First-principles data

PBEsol run on magnesium cadmium zinc oxide (MgCdZnO3) (P3m1, no. 156), -2% biaxial strain in the (11-20) plane finished: a = 3.068 Å, lattice parameter c = 7.550 Å, ρ_calc = 6.622 g/cm³, average nearest-neighbor distance = 2.122 Å, minimum first-shell distance around O = 2.079 Å, longest O–neighbour distance in the first coordination sphere = 2.321 Å
PBEsol run on chromium manganese boride (CrMnB8) (C2/m, no. 12), +0.5% biaxial strain in the (001) plane finished: a = 7.181 Å, unit-cell edge length b = 2.893 Å, lattice parameter c = 7.118 Å, ρ_calc = 4.393 g/cm³, average nearest-neighbor distance = 1.788 Å, minimum first-shell distance around B = 1.716 Å
PBEsol run on B2 MgAg (Pm-3m, no. 221) finished: a = 3.280 Å, ρ_calc = 6.218 g/cm³, average nearest-neighbor distance = 2.841 Å, minimum first-shell distance around Mg = 2.841 Å, longest Mg–neighbour distance in the first coordination sphere = 2.841 Å; vs experiment: a = 3.302 Å (diffraction), density = 6.07 g/cm³ (beta', single crystal, 200 K)
PBEsol run on ordered Ge0.25Si0.75O2 (C2, no. 5), +1.2% uniaxial strain along [010] finished: a = 7.110 Å, unit-cell edge length b = 7.196 Å, lattice parameter c = 7.016 Å, ρ_calc = 2.636 g/cm³, average nearest-neighbor distance = 1.633 Å, minimum first-shell distance around O = 1.619 Å